Computed values

Task: estimate the GGA-PBEsol result for Zr2Pt2GaBi (space group I-42d).
Answer: volume 20.9 Å³/atom

Task: estimate the DFT-LDA result for Ag2CdSiSe4 (space group I-42m) (ε_[001] = +1%, uniaxial).
Answer: volume 24.1 Å³/atom

Task: estimate the r²SCAN result for lanthanum sulfofluoride (LaSF) (space group P-6m2).
Answer: volume 19.9 Å³/atom
Experiment gives LaSF (P4/nmm) a volume of 18.96 Å³/atom (diffraction).

Q: What does HSE give for NaMoTl2F6 (space group Fm-3m) (-1% biaxial strain in the (111) plane)?
A: The volume is 16.4 Å³/atom.
Experimentally, unstrained NaMoTl2F6 (Fm-3m) has a volume of 16.17 Å³/atom (diffraction).